{"formula": "Ba2SnBiO6", "sg": "No. 225", "case": "substitutional Pb on the Bi site, 1 of 4 replaced", "xc": "HSE06 hybrid DFT", "DOS within ~0.4 eV of EF [states/eV per atom]": 0.080}
{"formula": "Ti5NbCN5", "sg": "No. 156", "case": "neutral antisite C on the N sublattice (site 1 of 5), 48 atoms per supercell, pure elements as reference", "xc": "GGA-PBEsol", "E_f [eV]": 1.90}
{"formula": "ZrFe6Ge6", "sg": "P6/mmm", "case": "(10-11) surface, 11.3 Å film", "xc": "PET-OMat-S (machine-learned potential)", "remark": "not the ground state", "surface energy σ [J m-2]": 1.34}
{"formula": "Pd5CuIn2", "sg": "No. 55", "case": "neutral N in an interstitial position, 32 atoms per supercell, pure elements as reference", "xc": "GGA-PBEsol", "E_f [eV]": 1.93}
{"formula": "SrCa2Cu3O6", "sg": "No. 12", "xc": "GAM", "volume per atom [Å³ per atom]": 13.1}
{"formula": "Ba2OFAt", "sg": "No. 12", "case": "substitutional La on the Ba site (5-fold site), 1 of 12 replaced", "xc": "TASK", "total magnetic moment per cell [μB]": 0.993}
{"formula": "LaOH", "sg": "No. 166", "case": "(11-20) slab, slab thickness = 6.0 Å", "xc": "HSE06 hybrid DFT", "calculated smallest direct gap [eV]": 3.561}
{"formula": "SrMg2As2", "sg": "P-3m1", "case": "(11-20) surface, 17.6 Å film", "xc": "HSE06 hybrid DFT", "calculated smallest direct gap [eV]": 1.951}
{"formula": "B2 CoAl", "sg": "Pm-3m", "case": "Au substituting for Al, 1 in 16", "xc": "r2SCAN meta-GGA", "DOS within ~0.4 eV of EF [states/eV per atom]": 0.409}
{"formula": "ScIBr", "sg": "No. 11", "case": "2D sheet, 1-layer", "xc": "r²SCAN+D3(BJ)", "formation energy [eV atom⁻¹]": -1.67}
{"formula": "Li2BrI", "sg": "No. 122", "xc": "HSE06 hybrid DFT", "volume per atom [Å³ per atom]": 28.8}
{"formula": "calcium titanate-type MgAl2O4", "case": "substitutional S on the O site (next to 2 Al and 2 Mg), 1 of 40 replaced", "xc": "HSE06 hybrid DFT", "calculated maximum bandgap in the neighbourhood of the Fermi energy [eV]": 5.513, "calculated ε(lowest unoccupied) − ε(highest occupied) [eV]": 5.513}
{"formula": "Ag2CdSiS4", "sg": "No. 31", "case": "substitutional Mg on the Cd site, 1 of 4 replaced", "xc": "HISS", "calculated maximum bandgap in the neighbourhood of the Fermi energy [eV]": 2.877, "calculated ε(lowest unoccupied) − ε(highest occupied) [eV]": 2.877, "measured": "undoped Ag2CdSiS4 (Pmn21): band gap 2.56 eV (powder, diffuse reflectance)"}
{"formula": "Ag5F4Br", "sg": "No. 87", "case": "(100) slab, slab thickness = 3.9 Å", "xc": "HSEsol", "calculated smallest direct gap [eV]": 2.786}
{"formula": "Ca3Ga4Si2", "sg": "C2/m", "xc": "PET-MAD-S 1.6 (machine-learned potential)", "G_VRH [GPa]": 43.60, "Young's modulus E in the Hill approximation [GPa]": 105.0, "polycrystalline Poisson's ratio ν (Hill average)": 0.204, "vL (polycrystal) [km s⁻¹]": 5.515, "speed of sound (shear waves, polycrystal) [km s⁻¹]": 3.365, "Debye temperature (elastic) [K]": 396.0}
{"formula": "TiNbMo2Al12", "sg": "I4/mmm", "case": "neutral Nb-on-Al antisite (next to 8 Al and 4 Mo), 32-atom cell, from the pure elements", "xc": "GGA-PBEsol", "E_f [eV]": 0.63}